1. LuSc5IrO12 (P1): DFT (PBEsol) bulk modulus 170 GPa
2. ZrOS (P6_3mc): rev-vdW-DF2 volume 16.0 Å³/atom [experiment: ZrOS (P213): volume = 15.40 Å³/atom (diffraction)]
3. Au5Ba2Sb2As (P-4m2): DFT (PBEsol) calculated band gap 0.00 eV
4. CuRu2Sc3(1 1 0) slab (P4/mmm), t_film = 6.8 Å: DFT (PBEsol) (remark: doubtful) density of states within about 0.2 eV of the Fermi level 0.900 states/eV per atom
5. BiScSe(1 1 0) slab (P4/nmm), t_film = 10.8 Å: r2SCAN+SOC density of states within about 0.2 eV of the Fermi level 0.508 states/eV per atom
6. trigonal ZrLi2F6(11-20) slab, t_film = 10.0 Å: HISS (remark: doubtful: it includes the strain energy of another functional's geometry) surface energy 0.73 J/m2
7. FeTlS2 (C2/m), neutral sulfur vacancy (site 1 of 2), simulation box of 32 atoms: r2SCAN meta-GGA (remark: doubtful: the cells may be in different spin or electronic states, so their differences needn't come from the stated change) density of states within about 0.4 eV of the Fermi level 0.381 states/eV per atom
8. In2AgAsS2 (I-4m2), substitutional tellurium impurity at the arsenic site, 1 of 5 replaced: HSE06 hybrid DFT calculated widest gap near the Fermi level 0.603 eV, calculated gap between filled and empty levels 0.000 eV
9. TaZr3C2 (P-3m1): DFT (PBEsol) bulk modulus 146 GPa
10. Sn4Ir(0 1 0) slab (Ccce), t_film = 17.2 Å: DFT (PBEsol) work function 4.27 eV
11. Pd2Si (P4/nmm), (100) surface, 3.7 Å film: r2SCAN meta-GGA work function 4.68 eV [experiment: Pd2Si (P-62m): work function = 5.1 eV (approximate mid-value of reported values)]
12. Zn6CdO7 (C2): MACE-MPA-0+D3(BJ) (machine-learned potential) bulk modulus 129 GPa
13. ZnMg2N2 (C2/m): MACE-MPA-0 (machine-learned potential) (remark: doubtful: it relaxed to a cell whose proportions differ from the given one's by over 8%) volume 13.1 Å³/atom
14. Hg3Ca5 (Fmmm), substitutional gallium impurity at the mercury site (9-fold site), 1 of 12 replaced: DFT (PBEsol) density of states within about 0.4 eV of the Fermi level 0.904 states/eV per atom
15. GaPO2S2 (P1), substitutional antimony impurity at the sulfur site (site 1 of 2), 1 of 12 replaced: optB86b-vdW net spin moment of the cell 1.001 μB, largest spin moment on one atom 0.314 μB
16. Sn2PbInTi8 (Imm2): r2SCAN-L density of states within about 0.4 eV of the Fermi level 0.985 states/eV per atom
17. CuAu3, (0001) surface slab, film thickness ca. 12 Å, {0001} surface in the underlying hexagonal setting, Zn substitution at the outermost Au positions: HSE06 hybrid DFT work function 4.52 eV
18. Ga3Al2N2P3 (Cm), (010) surface, 3.6 Å film: r2SCAN meta-GGA electron affinity 3.30 eV
19. LuYO3 (R3c), neutral antisite yttrium on the lutetium sublattice, simulation box of 30 atoms: DD-r2SCANH calculated widest gap near the Fermi level 7.169 eV, calculated gap between filled and empty levels 7.169 eV
20. AlRhU (P-62m), substitutional ruthenium impurity at the rhodium site (next to 6 Al and 3 U), doped with 16.7% ruthenium: DFT (PBEsol) lattice constant a 6.670 Å, lattice constant c 4.170 Å, mean distance from the doped site to its 9 nearest neighbours 2.679 Å, change in volume per atom -0.336 %
21. CrNb3 (Fm-3m), neutral niobium vacancy (next to 4 Cr and 4 Nb), Nb-rich limit, 32-atom supercell: DFT (PBEsol) formation energy 3.19 eV
22. InZr6Hf (P-6m2), neutral neon in an interstitial position, simulation box of 24 atoms: DFT (PBEsol) density of states within about 0.4 eV of the Fermi level 0.967 states/eV per atom
23. Hf5C4N(0 0 1) slab (I4/m), t_film = 4.6 Å: HSE06 hybrid DFT work function 2.61 eV
24. Cs2BaThS4 (P2/m), neutral Ba vacancy, 32-atom cell, from the pure elements: HSE06 hybrid DFT (remark: doubtful: it includes the strain energy of another functional's geometry) formation energy 8.29 eV
25. Al3CoRh2 (P4/mmm), neutral cobalt vacancy, simulation box of 24 atoms: DFT-LDA density of states within about 0.4 eV of the Fermi level 0.337 states/eV per atom, net spin moment of the cell 0.000 μB, largest spin moment on one atom 0.000 μB
26. Sn2PtLa2 (C2/m): HSE06 hybrid DFT calculated band gap 0.00 eV
27. Pb4SeTeS2 (Cmmm): DFT (PBEsol) formation energy -0.46 eV/atom
28. Cd2SeTe (Pmm2), substitutional bismuth impurity at the selenium site (site 2 of 3), 1 of 6 replaced: r2SCAN+D3(BJ)-ATM (remark: doubtful) net spin moment of the cell 0.333 μB, largest spin moment on one atom 0.101 μB
29. Co2Ir(1 0 0) slab (C2/m), t_film = 8.9 Å: DFT (PBEsol) surface energy 3.06 J/m2
30. TiAl2 (Cmmm): MVS density of states within about 0.4 eV of the Fermi level 0.417 states/eV per atom
31. orthorhombic MgGeN2, substitutional cobalt impurity at the germanium site, doped with 25% cobalt: DFT (PBEsol) calculated gap between filled and empty levels 0.000 eV
32. In3Sc2Y2N7 (C2/m), neutral scandium vacancy, simulation box of 42 atoms: r2SCAN meta-GGA mean outward shift of the defect site's first shell of neighbours 0.177 Å, largest shift of a host atom 0.186 Å